Compound & Space group & Case & Method & Remark & Result & lab value \\
\hline
Ba8La & I4/mmm & (100) surface, 19.0 Å film & GGA-PBEsol & - & work function φ 2.44 eV & - \\
trigonal Ag2 Au1 In1 & P-3m1 & neutral indium-on-gold antisite defect, 36-atom cell & r²SCAN & - & average outward displacement of the defect's nearest neighbors 0.023 Å; largest displacement magnitude among host-lattice atoms 0.027 Å & - \\
tetragonal Hf2 Si1 & I4/mcm & substitutional scandium on the hafnium site, 1 in 16 & optB88-vdW & - & density of electronic states g(E) within roughly 0.4 eV on either side of the Fermi level 0.540 states/eV per atom & - \\
IrB2 & Pmmn & (001) surface, 8.0 Å film & LDA & doubtful: it includes the strain energy of another functional's geometry & specific surface energy 2.92 J/m2 & - \\
rhombohedral C1 Hf2 (11-20) surface & R-3m & 8.2 Å film & r²SCAN & - & specific surface energy 2.92 J/m2 & - \\
RuCo2GeSi2 & P4mm & (110) surface, 6.1 Å film & GGA-PBEsol & - & mean nearest-neighbour distance 2.376 Å; slab thickness between the outermost nuclei 4.652 Å; shortest interatomic distance 2.259 Å & - \\
tetragonal B4 Y1 & P4/mbm & substitutional bromine on the boron site (site 2 of 3), 6.25% Br & TPSS & - & density of electronic states g(E) within roughly 0.4 eV on either side of the Fermi level 0.220 states/eV per atom & - \\
gamma-TeO2 & P212121 & - & HSE & - & lattice parameter along the a axis 4.487 Å; lattice parameter b 4.937 Å; lattice constant c 8.906 Å; D$_{calc}$ 5.373 g/cm³; mean nearest-neighbour distance 1.862 Å; shortest interatomic distance 1.849 Å & a = 4.343 Å (single crystal, 296 K, single-crystal X-ray diffraction, on the paper's own axes); TeO2 (α (paratellurite), P41212): density = 6 g/cm³ (single crystal) \\
orthorhombic Ca1 Pb1 Sr1 & Pnma & substitutional gallium on the lead site, 1 in 8 & GGA-PBEsol & doubtful: the moment doesn't fit the electron count, so bands are partly filled on this k-mesh & calculated ε(lowest unoccupied) − ε(highest occupied) 0.000 eV & - \\
monoclinic Au1 Pd5 (010) surface & C2/m & 16.6 Å film & GGA-PBEsol & doubtful & density of electronic states g(E) within roughly 0.2 eV on either side of the Fermi level 1.941 states/eV per atom & - \\
hexagonal Ca1 Cd1 H1 P1 (11-20) surface & P6$_{3}$mc & 10.5 Å film & HSE & - & calculated bandgap 2.07 eV & - \\
MgNi3B & Pm-3m & neutral Ni-on-Mg antisite, 35-atom cell & r²SCAN & - & average outward displacement of the defect's nearest neighbors -0.124 Å; largest displacement magnitude among host-lattice atoms 0.141 Å & - \\
trigonal Bi1 Cl6 Co1 Rb1 (11-20) surface & P312 & 13.4 Å film & r2SCAN+rVV10 & - & maximum local spin moment 2.648 Bohr magnetons & - \\
breyite (CaSiO$_{3}$) & - & substitutional indium on the calcium site (site 3 of 3), 1 in 6 & HSE & - & substitution energy E$_{sub}$ 5.37 eV & - \\
trigonal Ba1 Mo1 O6 W1 & P312 & - & LDA & - & total magnetic moment per atom 0.21 Bohr magnetons per atom & - \\
trigonal In7 Mg2 & P-31m & - & PET-OMat-S (machine-learned potential) & without LO-TO splitting & highest-frequency Γ mode without LO–TO splitting 189 cm^-1 & - \\
Zn2In3AlO8 & R-3m & neutral O vacancy (next to 3 In and 1 Zn), 28-atom cell & HISS & - & calculated largest E$_{g}$ near the Fermi energy 2.224 eV; calculated ε(lowest unoccupied) − ε(highest occupied) 2.224 eV & - \\
monoclinic Cr1 F4 Na2 (010) surface & P2$_{1}$/c & 4.7 Å film & SCAN+rVV10 & - & ionization potential 3.44 eV & - \\
hexagonal Al2 Sc1 & P6$_{3}$/mmc & - & MVS & - & density of electronic states g(E) within roughly 0.4 eV on either side of the Fermi level 0.503 states/eV per atom & - \\
hexagonal Sn1 Te1 (10-10) surface & P6$_{3}$/mmc & 11.2 Å film & GGA-PBEsol & - & work function φ 4.41 eV & Sn1 Te1 (cubic, Fm-3m): work function = 5.4 eV (298 K) \\
tetragonal Hg1 K2 Se4 Sn1 (001) surface & I-42m & 10.4 Å film & LDA & doubtful: it includes the strain energy of another functional's geometry & specific surface energy 0.69 J/m2 & - \\
Ni2In3 & P-3m1 & Mo substituting for Ni, 1 in 12 & GGA-PBEsol & doubtful & substitution energy E$_{sub}$ 2.16 eV & - \\
tetragonal B2 Ta3 (101) surface & P4/mbm & 7.2 Å film & r²SCAN & - & specific surface energy 3.81 J/m2 & - \\
cubic In1 Pd1 & Pm-3m & substitutional yttrium on the indium site, 1 in 16 & HSE & - & density of electronic states g(E) within roughly 0.4 eV on either side of the Fermi level 0.282 states/eV per atom & - \\
tetragonal Ta5 W4 (110) surface & I4/mmm & 20.5 Å film & HISS & - & density of electronic states g(E) within roughly 0.2 eV on either side of the Fermi level 0.645 states/eV per atom & - \\
tetragonal Al2 Ru1 (001) surface & I4/mmm & 8.4 Å film & HSE & - & work function φ 2.87 eV & - \\
Ti2AgAl3 & Cmmm & (010) surface, 6.2 Å film & LDA & - & density of electronic states g(E) within roughly 0.2 eV on either side of the Fermi level 1.076 states/eV per atom & - \\
orthorhombic Be1 Se2 Zn1 (010) surface & Pmc2$_{1}$ & 6.6 Å film & HSE & - & specific surface energy 0.40 J/m2 & - \\
Mn3Ga2Al2 & C2/m & (100) surface, 8.1 Å film & GGA-PBEsol & - & work function φ 4.39 eV & - \\
pyrite-type GeN$_{2}$ & - & substitutional sulfur on the nitrogen site, 1 in 16 & GGA-PBEsol & - & substitution energy E$_{sub}$ 3.85 eV & - \\
TlSe-type InGaTe$_{2}$ (100) surface & - & 8.3 Å film & HISS & - & ionization potential 5.72 eV & - \\
Mn3WO6 & R3 & Au substituting for Mn (site 2 of 3), 1 in 12 & TASK & - & net magnetic moment of the simulation cell (spin only) 16 Bohr magnetons; maximum local spin moment 4.577 Bohr magnetons & - \\